Simulation summary

| crystal | space group | case | theory | remark | result | lab value |
|---|---|---|---|---|---|---|
| PrPdCu4 | F-43m | - | BEEF-vdW | - | ΔEf -0.31 eV per atom | - |
| beryllium telluride (BeTe) | P63mc | - | r²SCAN+rVV10 | - | V/N 22.4 A^3/atom | - |
| CeRe2 | Fd-3m | (111) face, alternate slab termination | PBE | - | γ_surf 1.92 J m-2 | - |
| Sc3PbH | Pm-3m | - | r²SCAN+rVV10 | - | magnetic moment per atom 0.67 Bohr magnetons per atom | - |
| niobium phosphide (NbP) | I41md | (112) face | r2SCAN | - | γ_surf 2.21 J m-2 | - |
| orthorhombic tungsten diphosphide | - | - | r²SCAN+rVV10 | - | magnetic moment per atom 0.00 Bohr magnetons per atom | - |
| Ra2RuH6 | Fm-3m | (110) face | r²SCAN+rVV10 | - | γ_surf 0.71 J m-2 | - |
| NaAlS2 | P63mc | - | HSE06 | - | calculated lowest direct bandgap 1.55 eV | - |
| In4SnGe3O14 | R-3m | - | r2SCAN | - | magnetic moment per atom 0.00 Bohr magnetons per atom | - |
| WSe2, doped with 10^20.6 cm⁻³ Ta, grown at 600 °C with anion share 0.3 | - | - | VASP (PBEsol) | in holes, at the solubility limit | log₁₀(doping limit/cm⁻³) 20.88 | - |
| Ca3Ni8Rh | R-3m | - | r2SCAN | - | magnetic moment per atom 0.32 Bohr magnetons per atom | - |
| Al-doped 4H-SiC (10^17.8 cm⁻³) grown at 1400 °C with an anion share of 1 | - | - | HSE06 defect energies in mass action | - | log₁₀ of the valence-band hole concentration in cm⁻³ 16.91; solid solubility as log10(atoms/cm³) 19.06; supersaturation in energy terms -0.811 eV | - |
| SnF4 | I4/mmm | - | optB86b-vdW | - | V/N 13.4 A^3/atom | volume = 13.01 Å³/atom (diffraction) |
| magnesium chloride (MgCl2) | P42/nmc | (001) face | r²SCAN+rVV10 | - | γ_surf 0.10 J m-2 | - |
| PbLaBiO6 | P312 | - | r²SCAN+rVV10 | - | magnetic moment per atom 0.00 Bohr magnetons per atom | - |
| KAuH2 | R-3m | - | the study of doping limits (r²SCAN, against HSE06's band edges) | - | n-type pinning energy below the CBM -0.64 eV | - |